| Compound | Space group | System | Theory | Cell volume per atom [Å^3/atom] | experiment |
|---|---|---|---|---|---|
| Sc2S | P4/nmm | - | LDA | 19.5 | - |
| AgTaCl₆ | R3̄ | under 1 GPa | PBEsol | 23.1 | - |
| Ti2NbMoN4 | P-6m2 | - | PET-OMAD-S (machine-learned potential) | 9.9 | - |
| HfZrPtSe₆ | P3m1 | (0001) plane strained biaxially by +0.5% | r²SCAN+rVV10 | 24.3 | - |
| AlN | Fm3̄m | (001) plane strained biaxially by -3.6% | mBEEF | 7.8 | unstrained AlN (P63mc): volume = 10.43 Å³/atom (diffraction) |
| CuCNS | P6₃mc | (101̄0) plane strained biaxially by +0.5% | r2SCAN | 17.0 | unstrained CuCNS (Pbca): volume = 16.53 Å³/atom (diffraction) |
| NaScMnCl₆ | P312 | - | r²SCAN+rVV10 | 23.8 | - |
| cinnabar (HgS) | P3221 | - | r²SCAN+D3(BJ) | 24.1 | volume = 23.55 Å³/atom (diffraction) |